Computed values

Crystal & Symmetry & System & measured & Theory & Volume [Å³/atom] \\
\hline
LiAuI$_4$ & P2$_1$/c & - & volume 33.09 Å³/atom (diffraction) & PBE+D3(BJ) & 32 \\
AgInNb$_2$O$_7$ & I-4m2 & at 2.5 GPa & - & r2SCAN+rVV10 & 14 \\
Ba$_2$RuTaO$_6$ & Fm-3m & - & - & MACE-MPA-0 (machine-learned potential) & 14 \\
B3P2Sb & Cmc21 & - & - & DFT-r2SCAN & 14 \\